| Formula | Symmetry | System | Method | Remark | Result | measured |
|---|---|---|---|---|---|---|
| LiBiO3 | R-3c | (11-20) surface, 5.5 Å thick film | TPSS | - | ionization energy 7.02 eV | - |
| alpha-MoSi2 | I4/mmm | (110) surface, 6.8 Å thick film | GGA-PBEsol | - | mean nearest-neighbor separation 2.551 Å; height difference between the highest and lowest nuclei in the film 4.487 Å; shortest nearest-neighbor distance 2.513 Å | - |
| ordered Mg0.25Cd0.75F2 | Pm-3m | - | GGA-PBEsol | - | highest zone-center phonon frequency of the computed cell 424.8 cm⁻¹ | - |
| Be2MgZn2O5 | Cm | - | MACE-MPA-0+D3(BJ) (machine-learned potential) | - | polycrystalline transverse sound velocity 3.788 km s⁻¹; Debye temperature derived from elastic moduli 592.0 K | - |
| TiPdGe | P-62m | (10-10) surface, 9.6 Å thick film | GGA-PBE | - | near-Fermi-level density of states (DOS, window half-width ≈ 0.2 eV) 0.908 states/eV per atom | - |
| InAlP2 | - | (11-20) film, about 8 Å thick ({110} on the underlying cubic axes), with As for the outermost P | HSE03 | - | theoretical band-gap energy 1.93 eV | - |
| In4ScAlN6 | Cm | - | GGA-PBE | - | K0 133 GPa | - |
| BiSbI6 | R3 | - | PET-OMat-S+D3(BJ) (machine-learned potential) | - | volume per atom 41.2 Å^3/atom | - |
| KAlMo2O8 | P-3m1 | (10-10) surface, 9.7 Å thick film | GGA-PBE | - | ionization energy 6.33 eV | - |
| Mg3STe2 | P3m1 | (11-20) surface, 4.4 Å film | r²SCAN | - | theoretical band-gap energy 3.20 eV | - |
| half-Heusler YAuSn | - | neutral point defect Sn(Au), cell size N_atoms = 24 | GGA-PBEsol | - | theoretical HOMO-LUMO gap 0.000 eV | - |
| rock-salt BaSe | - | (110) surface, 6.9 Å thick film | MACE-MPA-0 (machine-learned potential) | - | surface energy per unit area 0.65 J m-2 | - |
| PbCdSTe | R3m | - | GGA-PBE | - | formation energy per atom -0.40 eV atom⁻¹ | - |
| NbC | F-43m | (110) surface, 5.1 Å thick film | PW91 | doubtful: it includes the strain energy of another functional's geometry | surface energy per unit area 1.94 J m-2 | NbC (Fm-3m): mean surface energy 2.35 J/m² |
| LaYO3 | R32 | (10-10) surface, 5.2 Å thick film | r²SCAN+D3(BJ)-ATM | doubtful: it includes the strain energy of another functional's geometry | surface energy per unit area 1.31 J m-2 | - |
| ordered In0.5Ga0.5N | R3m | neutral point defect V(In), cell size N_atoms = 28 | GGA-PBE | - | net spin magnetization integrated over the cell 3 μB; largest on-site spin moment 0.550 μB | - |
| RuNiAl2 | P4/mmm | (110) surface, 8.4 Å thick film | RPBE | - | electron work function 4.68 eV | - |
| CaLa2S4 | I-42d | Na substituting for Ca, 1 in 4 | DFT-LDA | - | energy of substitution 3.25 eV | - |
| Al2NP | P3m1 | neutral point defect P(N), cell size N_atoms = 72 | GGA-PBE | - | avg. 1NN radial relaxation around the defect (+ outward, − inward) 0.314 Å; displacement d_max of the most displaced host atom 0.320 Å | - |
| TaNbO5 | Cm | - | HSE03 | - | theoretical band-gap energy 3.25 eV | - |
| Al2O3 | R3m | point defect Cd(Al) (5-fold site), 1/14 substitution | r²SCAN | - | net spin magnetization integrated over the cell 1 μB; largest on-site spin moment 0.255 μB | - |
| zinc-blende AlAs | F-43m | neutral point defect V(Al), aluminum-rich, 54 atoms/cell | GGA-PBE | doubtful | energy of formation 3.83 eV | - |
| Li2MgMn3O8 | R-3m | - | r²SCAN+rVV10 | - | largest on-site spin moment 2.572 μB | Li2MgMn3O8 (cation-ordered cubic spinel, P4332): ordered moment 3 μB (powder, for Mn, 1.8 K, SQUID magnetisation isotherm up to 7 T) |
| NaFeO2 | C2/m | Ba substituting for Na, 1 in 8 | GGA-PBEsol | doubtful: the moment doesn't fit the electron count, so bands are partly filled on this k-mesh | net spin magnetization integrated over the cell 0.538 μB; largest on-site spin moment 3.877 μB | - |
| face-centered cubic Ru | - | (111) surface, 15.2 Å thick film | GGA-PBEsol | - | near-Fermi-level density of states (DOS, window half-width ≈ 0.2 eV) 1.218 states/eV per atom | - |
| YGaAl2N4 | C2/m | (010) surface, 4.6 Å thick film | DFT-LDA | doubtful: it includes the strain energy of another functional's geometry | surface energy per unit area 2.65 J m-2 | - |
| ZrTiCu2 | Cm | Ag substituting for Cu (site 1 of 3), 1 in 12 | PET-OMat-S (machine-learned potential) | doubtful: it relaxed to a cell whose proportions differ from the given one's by over 8% | energy of substitution 0.46 eV | - |
| PtCuTeS | I-4m2 | - | r²SCAN | doubtful: the cell and its end members may not have kept one structure | mixing enthalpy with respect to P4/mmm PtCuTe2 and P4/mmm PtCuS2 71.25 meV atom⁻¹ | - |
| Hf3Si3P8 | Imm2 | - | DFT-LDA | - | near-Fermi-level density of states (DOS, window half-width ≈ 0.4 eV) 0.343 states/eV per atom | - |
| Heusler Ni2MnSn | - | (110) surface, 8.6 Å thick film | RPBE | - | electron work function 4.06 eV | - |
| ZnAl2SiO6 | P-3m1 | neutral Si-on-Zn antisite, 40-atom cell, from the pure elements | PBE+D3(BJ) | - | energy of formation 0.19 eV | - |
| ordered Hf0.2Zr0.8N | R-3m | neutral point defect V(Zr) (site 1 of 2), pure-element reservoirs, 30-atom supercell | rev-vdW-DF2 | doubtful: it includes the strain energy of another functional's geometry | energy of formation 3.68 eV | - |